DFT results

PBE+D3(BJ) run on AgAsS2 in R-3m, #166 finished: elastic tensor component C33 = 103.2 GPa, elastic tensor component C44 = 25.30 GPa, Hill-averaged Poisson ratio = 0.343, isotropic aggregate V_P = 4.672 km s⁻¹, transverse wave speed c_T in a polycrystalline solid = 2.284 km s⁻¹, Debye characteristic temperature from elastic data = 288.8 K
r2SCAN run on LaAu2 in P6/mmm, #191 finished: average DOS within approximately ±0.2 eV of the Fermi level = 0.760 states/eV per atom, avg. Fermi velocity v_F = 4.852 10⁵ m/s
HSE06@PBE run on MgCd2ZnTe4 in Cm, #8 finished: calculated band gap = 1.73 eV
AM05 run on ScVPt2 in Amm2, #38 (remark: doubtful: it includes the strain energy of another functional's geometry) finished: ΔE_f = -0.70 eV per atom
PET-OMAD-S (machine-learned potential) run on Ga2AlAs2Sb in Imm2, #44, -2.25% [100] uniaxial strain, lateral dimensions fixed finished: wavenumber of the lowest-lying optical phonon at the Brillouin zone centre (negative if imaginary) = 61.59 1/cm
PBE run on Sn2CSi in P3m1, #156 finished: ΔE_f = 0.62 eV per atom
PET-OMat-S (machine-learned potential) run on Ge5SSe4 in R-3m finished: elastic tensor component C44 = 50.19 GPa
PBE run on Ti8Si5Ge3 in Pm, #6 finished: distance from titanium to the closest atom in its first coordination shell = 2.571 Å, maximum distance from Ti to its first-shell neighbors = 3.104 Å
revPBE run on CuZr in Pm-3m finished: cell volume per atom = 17.6 Å³ per atom
rev-vdW-DF2 run on GeBi2Te4 in R-3m, #166, (0001) biaxial strain, ε_∥ = +2%, ε_⊥ = 0 finished: CBM effective mass = 0.13 m_e
MACE-MPA-0+D3(BJ) (machine-learned potential) run on BiVC2 in R3m, #160 finished: ΔE_f = 0.88 eV per atom
PBEsol run on PbAl2ZrO6 in R32, #155 (remark: doubtful: it includes the strain energy of another functional's geometry) finished: ΔE_f = -2.71 eV per atom
GW (G₀W₀@PBE) run on NaNbO2 in P63/mmc, #194 finished: calculated min. direct gap = 2.428 eV
PBE run on LiMn2N2F2 in Cm, #8, -0.5% (001) biaxial strain (remark: not the ground state) finished: maximum distance from N to its first-shell neighbors = 2.099 Å, relative change in the (001) interplanar spacing = 0.305 %
PBEsol run on Mg3SiSe in P3m1, #156 finished: average DOS within approximately ±0.2 eV of the Fermi level = 0.050 states/eV per atom
AM05 run on Sc2InAlN4 in Cm, #8 finished: CBM effective mass = 0.51 m_e
r2SCAN run on GaAl4P4As in R3m, #160, under an applied pressure of 2 GPa finished: static k value = 9.9
MACE-MPA-0 (machine-learned potential) run on Pd4GeSi in P-6 finished: cell volume per atom = 14.9 Å³ per atom
PBEsol run on ScNbSi2 in Pmn21, #31, +2.4% (010) biaxial strain finished: E_strained − E_unstrained = 15.41 meV per atom, average in-plane stress (tensile positive) = 6.346 GPa
PBE run on SnSiGe2 in P3m1, #156 finished: cell volume per atom = 25.9 Å³ per atom
LDA run on ε-iron monosilicide, +0.5% (111) biaxial strain (remark: doubtful: the gap is so narrow that the bands may be crossed or inverted) finished: calculated min. direct gap = 0.143 eV; vs measured: unstrained FeSi (P213): smallest direct gap = 0.08 eV (single crystal, 4.2 K, infrared reflectivity and THz spectroscopy)
HSE06 run on cubic SrTiO3 in Pm-3m, +2% biaxial strain in the (001) plane, other dimensions held finished: calculated min. direct gap = 3.440 eV; vs measured: unstrained SrTiO3 (cubic perovskite, Pm-3m): smallest direct gap = 3.77 eV (single crystal, 300 K, spectroscopic ellipsometry)
PBE run on wurtzite-derived magnesium germanium nitride finished: static k value = 9.4
LDA run on ZrPb in Pm-3m finished: calculated band gap = 0.00 eV
PBEsol run on δ-titanium hydride in Fm-3m, #225 finished: cell length a = 4.375 Å, calculated density = 3.956 g/cm³, mean NN distance = 1.895 Å; vs measured: a = 4.432 Å (diffraction), density = 3.752 g/cm³ (fcc)
Stillinger-Weber (force field) run on tungsten disulfide, two-dimensional (2D) nanosheet, in-plane ε_xx = ε_yy = +0.75% finished: E_strained − E_unstrained = 1.522 meV per atom, mean in-plane stress (σ_xx + σ_yy)/2 (negative in compression) = 1.132 N/m
r2SCAN run on SrCaPt6O8 in Pm-3 finished: calculated band gap = 0.00 eV
r2SCAN run on Pb2TiRuO6 in I4/m finished: magnetic moment per atom = 0.20 μB per atom
MS2 run on CoNiGeSi in P21, #4 finished: total density of states (TDOS) at E_F = 0.464 states/eV per atom
PBEsol run on Ni5Al3 in Cmmm, #65, -2% (001) biaxial strain finished: E_strained − E_unstrained = 9.058 meV per atom, average in-plane stress (tensile positive) = -6.439 GPa
MACE-MPA-0 (machine-learned potential) run on tetragonal WSi2 in I4/mmm, -2.4% biaxial strain in the (001) plane finished: wavenumber of the lowest-lying optical phonon at the Brillouin zone centre (negative if imaginary) = 270.2 1/cm
LAK run on Au3InPd4 in P-3m1, #164 finished: average DOS within approximately ±0.4 eV of the Fermi level = 0.493 states/eV per atom